| formula | space group | case | functional | remark | result | observed |
|---|---|---|---|---|---|---|
| Ba2AlVSe6 | P4/mmm | - | DFT-PBE | doubtful | largest spin moment on one atom 0.989 μB | - |
| orthorhombic RbNiZrF₇ | No. 63 | - | PBE+U | - | largest spin moment on one atom 1.860 μB | - |
| tetragonal Sr₂CeWS₆ | No. 123 | - | rSCAN | doubtful | largest spin moment on one atom 0.034 μB | - |
| cubic EuTe | No. 225 | - | DFT-PBE | - | largest spin moment on one atom 7.025 μB | ordered moment 6.94 μB (NaCl type, for Eu, extrapolated to 0 K) |
| tetragonal BaCaRu₂O₆ | No. 121 | with the lattice vectors of SrCaRu₂O₆ | DFT-HSE06 | - | largest spin moment on one atom 1.411 μB | - |
| tetragonal Ag₂GaVTe₄ | No. 82 | - | DFT (LDA) | - | largest spin moment on one atom 1.720 μB | - |
| rhombohedral La₂HfCo₁₆ | No. 160 | - | DFT-PBE | - | largest spin moment on one atom 1.510 μB | - |
| cubic Sr₂CdReO₆ | No. 225 | - | WC | - | largest spin moment on one atom 0.545 μB | - |
| rhombohedral NiZnTi₂O₆ | No. 146 | -3% uniaxial deformation along [11̄00] | DFT-PBEsol | - | largest spin moment on one atom 1.488 μB; energy relative to the unstrained cell 6.766 meV/atom; uniaxial stress, positive in tension -6.975 GPa | - |
| tetragonal FeGa₂Te₄ | No. 111 | at p = 6 GPa | DFT-HSE06 | - | largest spin moment on one atom 3.399 μB | - |
| hexagonal Rb₃Mn₂F₉ | No. 194 | - | PBE+U | - | largest spin moment on one atom 3.950 μB | - |
| tetragonal TaVSe₅ | No. 107 | - | DFT-HSE06 | - | largest spin moment on one atom 1.370 μB | - |
| Li4Rh3CoO8 | P-1 | - | PBE+U | - | largest spin moment on one atom 2.710 μB | - |
| monoclinic LiCuV₃O₇ | No. 11 | - | PBE+U | - | largest spin moment on one atom 1.510 μB | - |
| Nd2NiO4 | I4/mmm | - | DFT-PBE | not the ground state | largest spin moment on one atom 2.970 μB | Nd2NiO4 (P42/ncm): ordered moment 3.2 μB (for Nd, at 1.5 K, by neutron diffraction, on a polycrystal) |
| tetragonal BaMnSb₂ | No. 139 | +1.5% uniaxial deformation along [110] | DFT-PBE | - | largest spin moment on one atom 4.196 μB | BaMnSb2 (I4/mmm): ordered moment 3.95 μB (for Mn, at 4 K, by neutron diffraction, on a single crystal) |